{"compound": "Ba2 Hf1 O6 Pt1", "space_group": "Fm-3m, cubic", "method": "PET-OMat-S (machine-learned potential)", "V/N [Å3/atom]": 14.1}
{"compound": "Ba2 Cu1 O3", "space_group": "Immm, orthorhombic", "system": "(001) in-plane biaxial strain of -1.5%", "method": "DFT (PBEsol)", "V/N [Å3/atom]": 16.2}
{"compound": "Pt1 Sr2 Zn1", "space_group": "R3m, rhombohedral", "method": "DFT-LDA", "V/N [Å3/atom]": 30.7}
{"compound": "O8 Si1 Ti1 Zr2", "space_group": "Cmm2, orthorhombic", "method": "DFT (PBEsol)", "V/N [Å3/atom]": 10.8}
{"compound": "As2 Ga2 In3 P3", "space_group": "Imm2, orthorhombic", "method": "DFT-LDA", "V/N [Å3/atom]": 24.0}
{"compound": "Ge3 Pd1 Sr1", "space_group": "I4mm, tetragonal", "system": "5 GPa", "method": "HSE06 hybrid DFT", "V/N [Å3/atom]": 19.5}
{"compound": "SrInClBr2", "space_group": "P21/m", "system": "+1.2% biaxial strain in the (001) plane", "method": "r2SCAN meta-GGA", "V/N [Å3/atom]": 34.9}
{"compound": "KRhF6", "space_group": "R-3", "system": "at 5 GPa", "method": "r2SCAN meta-GGA", "V/N [Å3/atom]": 12.4}
{"compound": "Ba2 Pt3", "space_group": "P-3m1, trigonal", "method": "DFT-LDA", "V/N [Å3/atom]": 32.0}
{"compound": "Cs1 Rb1 Se1 Te1", "space_group": "P3m1, trigonal", "method": "r2SCAN meta-GGA", "V/N [Å3/atom]": 46.7}
{"compound": "Cu2 In1 Te4 Y1", "space_group": "P2/m, monoclinic", "method": "PET-OMat-S (machine-learned potential)", "V/N [Å3/atom]": 28.4}
{"compound": "Bi2 In2 Se5", "space_group": "P-3m1, trigonal", "system": "(0001) in-plane biaxial strain of -4.5%", "method": "DFT-LDA", "V/N [Å3/atom]": 24.8}
{"compound": "Ag1 O1 Y1", "space_group": "P4/nmm, tetragonal", "method": "HSE06 hybrid DFT", "V/N [Å3/atom]": 18.7}
{"compound": "Cd1 Mg1 O2", "space_group": "R3m, rhombohedral", "system": "8 GPa", "method": "DFT (PBEsol)", "V/N [Å3/atom]": 13.1}
{"compound": "Hg1 Ni7", "space_group": "Fm-3m, cubic", "method": "OFR2", "V/N [Å3/atom]": 11.6}
{"compound": "barium silicofluoride (BaSiF6)", "space_group": "R-3m, rhombohedral", "system": "[0001] axis strained uniaxially by +2%", "method": "r2SCAN meta-GGA", "V/N [Å3/atom]": 13.2, "measured": "unstrained BaSiF6 (R-3m): volume = 13.08 Å³/atom (diffraction)"}
{"compound": "Ag1 Cu2 Li2", "space_group": "I4/mmm, tetragonal", "method": "DFT (PBEsol)", "V/N [Å3/atom]": 13.0}
{"compound": "IrRhPt10", "space_group": "I4/mmm", "system": "at 4.5 GPa", "method": "SevenNet-0 (machine-learned potential)", "V/N [Å3/atom]": 15.2}
{"compound": "Heusler HfPd2Sn", "space_group": "Fm-3m", "method": "DFT-LDA", "V/N [Å3/atom]": 16.9}
{"compound": "H5 K1 Rb4", "space_group": "R-3m, rhombohedral", "method": "optB88-vdW", "V/N [Å3/atom]": 25.4}
{"compound": "Pb1 Sc3", "space_group": "Pm-3m, cubic", "method": "revTPSS", "V/N [Å3/atom]": 23.1}
{"compound": "In1 Ru2 Zr1", "space_group": "Cmmm, orthorhombic", "method": "r2SCAN+SOC", "V/N [Å3/atom]": 16.9}
{"compound": "Hg5 Se4 Te1", "space_group": "R3m, rhombohedral", "system": "[0001] axis strained uniaxially by +1.2%", "method": "r2SCAN meta-GGA", "V/N [Å3/atom]": 30.8}
{"compound": "Al1 P1 S2 Se2", "space_group": "C2, monoclinic", "method": "r2SCAN meta-GGA", "V/N [Å3/atom]": 24.9}